Benchmark for Sr2Sn (Pnma)

Volume: calculated: r2SCAN+D3(BJ) 37.46 Å³/atom; DFT (PBEsol) 36.62 Å³/atom; DFT (PBE) 38.64 Å³/atom; HSE06+D3 35.44 Å³/atom; PET-OMAD-S (machine-learned potential) 36.5 Å³/atom; HSEsol 37.02 Å³/atom; HSE06 hybrid DFT 38.43 Å³/atom; optB88-vdW 37.39 Å³/atom; MACE-MPA-0 (machine-learned potential) 37.81 Å³/atom; r2SCAN+rVV10 37.6 Å³/atom; r2SCAN meta-GGA 38.3 Å³/atom | expt.: 37.95 Å³/atom (diffraction); 37.94 Å³/atom (diffraction)
Density: calculated: HSE06 hybrid DFT 4.23 g/cm³; DFT (PBEsol) 4.443 g/cm³; HSE06+D3 4.59 g/cm³; optB88-vdW 4.35 g/cm³; HSEsol 4.4 g/cm³; DFT (PBE) 4.21 g/cm³; r2SCAN meta-GGA 4.25 g/cm³; r2SCAN+rVV10 4.33 g/cm³ | expt.: 4.29 g/cm³ (NiSiTi type, X-ray diffraction)